DFT results

- Sr2C (P42/mnm): r²SCAN+D3 volume 29.8 Å³/atom
- RaSnO3 (#194): DFT (r2SCAN) net magnetic moment 0.00 μB/atom
- SrLa3Al2Ir2O12 (#148), neutral oxygen vacancy (V(O)), O-rich chemical potentials: DFT (r2SCAN) formation energy 3.88 eV
- Ge5As2Te8 (#164): r²SCAN+D4 net magnetic moment 0.00 μB/atom
- Li2HoYTe4 (#10): r²SCAN+rVV10 volume 28.2 Å³/atom
- Rh2Ir2Si3As (#14): DFT (r2SCAN) formation energy -0.69 eV/atom
- CsLaMgTe3 (#63), lithium on the magnesium site (Li(Mg)): the study of a defect (r²SCAN, along one configuration coordinate) room-temperature width of the acceptor's emission band 0.45 eV, defect's Huang-Rhys factor 50.9
- Ra2AuI3 (#11): r²SCAN+rVV10 net magnetic moment 0.00 μB/atom
- Cs2Zn3Se4 (#72): r²SCAN+rVV10 shear modulus 18 GPa, Young's modulus 44 GPa
- BaBeO2 (#122): hybrid DFT (HSE06) theoretical band gap 5.06 eV
- MgZnNiO3 (#156): HSE06, of the electrons alone, at long wavelengths refractive index 1.990, birefringence 0.027
- WMo3 (Fm-3m): DFT (r2SCAN) density 12.47 g/cm³, energy above competing phases 1 meV/atom, cohesive energy 6.22 eV/atom, states at Fermi level 0.53 per eV per atom
- BiSc3(BO3)4(001) (#15): DFT (r2SCAN) surface energy 0.87 J/m2
- NaLiSn2N2 (#26): r²SCAN+rVV10 volume 16.4 Å³/atom
- Ag5Nb8O24 (#16): DFT (r2SCAN) energy above competing phases 31 meV/atom, states at Fermi level 0.23 per eV per atom
- Sr2Y3Pd9P7 (P-6): r²SCAN+rVV10 density 7.35 g/cm³, energy above competing phases 25 meV/atom, cohesive energy 4.97 eV/atom, states at Fermi level 0.37 per eV per atom
- dichromium carbide (Cr2C) (#58), (110) surface: DFT (r2SCAN) work function 4.16 eV
- V2Pt (#63), face: (1 3 1): a learned potential, on slabs that it relaxed and DFT didn't mean surface energy of the equilibrium shape, from slabs that a learned potential relaxed and DFT didn't 2.83 J/m², share of the equilibrium shape on its main form of face, from slabs that a learned potential relaxed and DFT didn't 24 %, flatness of the equilibrium shape, from slabs that a learned potential relaxed and DFT didn't 1.02, elongation of the equilibrium shape, from slabs that a learned potential relaxed and DFT didn't 1.13, sphericity of the equilibrium shape, from slabs that a learned potential relaxed and DFT didn't 0.97, share of the equilibrium shape on {131}, from slabs that a learned potential relaxed and DFT didn't 24 %
- SrLa2Co2ThO8 (#123): hybrid DFT (HSE06) theoretical band gap 2.85 eV
- Sr2GeVO6(301) (#139): DFT (r2SCAN) surface energy 0.99 J/m2
- MoP2S (#2): DFT (r2SCAN) density 4.33 g/cm³, energy above competing phases 152 meV/atom, cohesive energy 4.30 eV/atom, states at Fermi level 0.09 per eV per atom
- potassium tellurate(IV) (K2TeO3) (#147): r²SCAN+rVV10 volume 19.5 Å³/atom; vs experiment: volume 20.11 Å³/atom (diffraction)
- La11Se8S8 (#5): DFT (r2SCAN) theoretical band gap 0.00 eV
- Re2BC (#187): DFT (r2SCAN) formation energy -0.18 eV/atom